{"formula": "Ge7Se12F4", "sg": "I-4", "xc": "HSE06+D3", "volume [Å³/atom]": 24.1}
{"formula": "MoV2O8", "sg": "Cmm2", "experiment": "volume 13.18 Å³/atom (diffraction)", "xc": "r2SCAN+rVV10", "volume [Å³/atom]": 12.9}